{"formula": "Co1 Fe7 N2", "sg": "P4/mmm", "xc": "SevenNet-l3i5 (machine-learned potential)", "formation energy [eV/atom]": -0.05}
{"formula": "cubic BaTiO3", "sg": "Pm-3m", "xc": "PET-OMAD-S+D3(BJ) (machine-learned potential)", "bulk modulus [GPa]": 178, "measured": "bulk modulus = 200 GPa (cubic perovskite)"}
{"formula": "NbMoGe2Si2", "sg": "Pm", "case": "-1.5% biaxial strain in the (001) plane", "xc": "PET-OMat-S (machine-learned potential)", "volume [Å³/atom]": 15.5}
{"formula": "La1 Pd2", "sg": "P6/mmm", "case": "(0001) biaxial strain, ε = -1%", "xc": "PBEsol+SOC", "density of states within about 0.2 eV of the Fermi level [states/eV per atom]": 0.654, "mean Fermi velocity [10⁵ m/s]": 3.958}
{"formula": "β-CoGa", "case": "+1.6% uniaxial deformation along [111], cell otherwise fixed", "xc": "PET-MAD-S 1.6 (machine-learned potential)", "remark": "without LO-TO splitting", "highest zone-center phonon frequency [cm-1]": 243}
{"formula": "N1 Na1 O2", "sg": "Imm2", "case": "uniaxial strain ∥ [010]: +1%", "xc": "PET-OMAD-S (machine-learned potential)", "volume [Å³/atom]": 13.4, "measured": "unstrained N1 Na1 O2 (Imm2): volume = 13.83 Å³/atom (diffraction)"}
{"formula": "rocksalt TiN", "case": "(001) biaxial strain, ε = +1%", "xc": "GFN1-xTB (tight binding)", "remark": "without LO-TO splitting", "highest zone-center phonon frequency [cm-1]": 307}
{"formula": "ordered SnS0.2Te0.8", "sg": "I4/mmm", "xc": "PET-OMAD-S (machine-learned potential)", "volume [Å³/atom]": 29.6}
{"formula": "sulvanite-type Cu3TaSe4", "case": "uniaxial strain ∥ [111]: +0.8%", "xc": "PBEsol", "hole mass (harmonic mean over directions) [m_e]": 0.586, "energy relative to the unstrained cell [meV/atom]": 0.231, "uniaxial stress, positive in tension [GPa]": 0.413}
{"formula": "In1 Sb1 Te4", "sg": "Cmmm", "xc": "PBE", "formation energy [eV/atom]": 0.12}
{"formula": "Al1 B6 Sb7", "sg": "Cm", "case": "uniaxial strain ∥ [100]: +1.2%", "xc": "PBE", "energy relative to the unstrained cell [meV/atom]": 1.236, "uniaxial stress, positive in tension [GPa]": 1.684}
{"formula": "beta-Si3N4", "sg": "P6_3/m", "case": "initialized in the P63 phase", "xc": "PBEsol", "remark": "doubtful: it includes the strain energy of another functional's geometry", "energy relative to the P63/m structure [meV/atom]": -0.01}